LaCoGe<sub>2</sub> (#63)
functional: r2SCAN
formation energy from the elements: -0.64 eV/atom

wurtzite-stannite Cu<sub>2</sub>ZnSnS<sub>4</sub>
functional: r2SCAN+rVV10
formation energy from the elements: -0.57 eV/atom
experiment: Cu2ZnSnS4 (I-4): formation enthalpy -467.6 kJ/mol

2H-NbS<sub>2</sub> (#194)
functional: r2SCAN+rVV10
formation energy from the elements: -1.23 eV/atom
experiment: NbS2 (phase not stated): formation enthalpy -356 kJ/mol (298.15 K)

rock-salt HfC
functional: r2SCAN
formation energy from the elements: -1.09 eV/atom
experiment: formation enthalpy -208 kJ/mol (298 K)

RbPd2Se3 (R-3m)
functional: r2SCAN+rVV10
formation energy from the elements: -0.69 eV/atom

Zr<sub>6</sub>FeBi<sub>2</sub> (#189)
functional: PBEsol
formation energy from the elements: -0.38 eV/atom

cubic BaPtAs
functional: r2SCAN
formation energy from the elements: -1.16 eV/atom

Y<sub>2</sub>O<sub>3</sub> (#167)
functional: PBEsol
formation energy from the elements: -3.60 eV/atom
experiment: Y2O3 (Ia-3): formation enthalpy -1905.3 kJ/mol (298 K)

Li2MgI4 (I-42m)
functional: r2SCAN+rVV10
formation energy from the elements: -1.27 eV/atom

TiSi<sub>2</sub> (#139)
functional: rev-vdW-DF2
formation energy from the elements: -0.35 eV/atom
experiment: TiSi2 (Fddd): formation enthalpy -42.9 kcal/mol, or -0.62 eV/atom (298 K)

GeAsTe (#164)
functional: vdW-DF3-opt2
formation energy from the elements: -0.05 eV/atom

BiMgO(BO3) (Pbcn)
functional: r2SCAN+rVV10
formation energy from the elements: -2.32 eV/atom

KGeF3 (Pnma)
functional: r2SCAN
formation energy from the elements: -2.62 eV/atom

ZnIr<sub>2</sub>Se<sub>4</sub> (#227)
functional: r2SCAN+rVV10
formation energy from the elements: -0.47 eV/atom

ordered Na<sub>0.5</sub>Li<sub>0.5</sub>VO<sub>3</sub> (#15)
functional: r2SCAN
formation energy from the elements: -2.52 eV/atom

Pb<sub>2</sub>SnO<sub>4</sub> (#135)
functional: r2SCAN
formation energy from the elements: -1.54 eV/atom

AcBiTe<sub>4</sub> (#129)
functional: r2SCAN+rVV10
formation energy from the elements: -0.89 eV/atom

Cs2Cd6As5 (Imm2)
functional: r2SCAN
formation energy from the elements: -0.25 eV/atom

Th<sub>2</sub>Be<sub>2</sub>AlSi (#187)
functional: r2SCAN
formation energy from the elements: -0.45 eV/atom

Zr3HgN (Pm-3m)
functional: PBEsol
formation energy from the elements: -0.99 eV/atom

RbReO2Cl4 (P1)
functional: r2SCAN+rVV10
formation energy from the elements: -1.46 eV/atom

Ca<sub>3</sub>Au<sub>2</sub>Zn<sub>2</sub>P<sub>4</sub> (#164)
functional: r2SCAN+rVV10
formation energy from the elements: -0.91 eV/atom

LiMgZnAl (#216), non-spin-polarized
functional: r2SCAN
formation energy from the elements: -0.12 eV/atom

LiAgZnS<sub>2</sub> (#156)
functional: r2SCAN
formation energy from the elements: -0.78 eV/atom